Simulation summary

Within PBEsol, monoclinic Cu3Pd3In2SnSb (Pm) (biaxially strained by +1.5% in the (001) plane) is found to have a calculated band gap of 0.00 eV.
Experimentally, Mg0.5Zn0.5O (alloy, P63mc) has a band gap of 4.5 eV (film). Within r²SCAN, monoclinic ordered Mg0.5Zn0.5O (C2/m) (+3% biaxial strain in (001), no Poisson relaxation) is found to have a calculated band gap of 2.42 eV.
Measurements on GdNbO4 (C2/c) find an optical gap of 4.93 eV (from a fit that allows for excitons, at an unstated temperature, by diffuse reflectance, on a powder). Within HSE06, GdNbO4 (I41/a) (+1.2% biaxial strain in the (001) plane) is found to have a calculated band gap of 5.47 eV.
monoclinic MgCd2Te3 (Cc) (+1% strain along the [010] axis, no transverse cell relaxation) was studied in EV93, where its calculated band gap equals 1.76 eV.
tetragonal carbon ditelluride (P42/mnm) was studied in DD-r2SCANH, where its calculated band gap equals 2.25 eV.
orthorhombic ZrCoNiZn (F222) (biaxially strained by +1.5% in the (110) plane) was studied in LDA, where its calculated band gap equals 0.00 eV.
SrCaMg2Ag4 (Pmm2) (+2.4% biaxial strain in the (010) plane) was studied in PBEsol, where its calculated band gap equals 0.00 eV.
Within DD-r2SCANH, triclinic C6H2B2Cl2Se4 (P-1) (-3% biaxial strain in (001), no Poisson relaxation) is found to have a calculated band gap of 4.83 eV.
Within HSE06, orthorhombic Ba2ZnBi2 (Ibam) is found to have a calculated band gap of 0.58 eV.
monoclinic Mg2HfZrN4 (P2/m) (biaxially strained by -2% in the (001) plane) was studied in rev-vdW-DF2, where its calculated band gap equals 1.14 eV.
tetragonal AgNi2VS4 (P-42m) (biaxially strained by +2% in the (001) plane) was studied in PBEsol+DMFT, where its calculated band gap equals 0.00 eV.
Experimentally, unstrained Bi2O3 (β, P-421c) has a band gap of 2.58 eV (indirect). β-bismuth(III) oxide (+1% strain along the [110] axis, no transverse cell relaxation) was studied in mBJ, where its calculated band gap equals 2.57 eV.
Within BEEF-vdW, tetragonal TaMoN (P4/nmm) (under 3 GPa) is found to have a calculated band gap of 0.00 eV.
RhPS (Pmn21) was studied in PBEsol, where its calculated band gap equals 0.51 eV.
Within HSE03, orthorhombic MgLi2SiS4 (Aem2) is found to have a calculated band gap of 0.63 eV.
In the lab, N2 (Pa-3) shows an optical gap of 8.5 eV (film, 6 K, VUV absorption). gamma-nitrogen (N) was studied in evGW@r2SCAN, where its calculated band gap equals 14.67 eV.
In the lab, Ni3Al (phase not stated) shows a band gap of 0 eV (metallic, no gap). Ni3Al (I4/mmm) was studied in BEEF-vdW, where its calculated band gap equals 0.00 eV.
Within PBEsol+SOC, alpha-oxygen (under 3 GPa) is found to have a calculated band gap of 0.71 eV.
Within r²SCAN, Zr2HfPdSi4 (Pm) (+1.2% uniaxial strain along [100]) is found to have a calculated band gap of 0.00 eV.
orthorhombic BaCa2Pb (Cmcm) was studied in r²SCAN, where its calculated band gap equals 0.00 eV.
Within HSE06+D3(BJ), monoclinic Ti2PtSe6 (C2/m) (under 6 GPa) is found to have a calculated band gap of 0.00 eV.
Mg3Y4Sn (R-3m) (-1.6% uniaxial strain along [11-20]) was studied in HSE06, where its calculated band gap equals 0.00 eV.
monoclinic ordered NbMo2.5W2.5 (P2/c) was studied in PBEsol, where its calculated band gap equals 0.00 eV.
Within r²SCAN, tetragonal W2Ru6SiGe3 (I4mm) is found to have a calculated band gap of 0.00 eV.
When HfSe2 (P-3m1) is measured, the band gap is 1.13 eV (n-type). 1T-HfSe2 (P-3m1) (+3% uniaxial strain along [0001], other dimensions held) was studied in vdW-DF2, where its calculated band gap equals 0.79 eV.
When Se (P3121) is measured, the band gap is 1.8 eV (0 K). Within HSEsol, monoclinic selenium (C2/c) is found to have a calculated band gap of 1.18 eV.
triclinic CH7F5N6O2S (P-1) (under 1 GPa) was studied in HSE06+D3(BJ), where its calculated band gap equals 4.97 eV.
Within LDA, Hf3V4N7 (C2/m) is found to have a calculated band gap of 0.00 eV.
orthorhombic GaAlPAs (Pmm2) was studied in GW (G0W0@r2SCAN), where its calculated band gap equals 2.00 eV.
Within PBEsol, monoclinic In3GaAl4SbAs7 (Pm) (+3.6% biaxial strain in (100), no Poisson relaxation) is found to have a calculated band gap of 0.00 eV.
monoclinic MgSbTe2I (C2/m) was studied in PBEsol, where its calculated band gap equals 1.19 eV.
orthorhombic CaGa2Se2Te2 (Cccm) was studied in HSE06, where its calculated band gap equals 1.76 eV.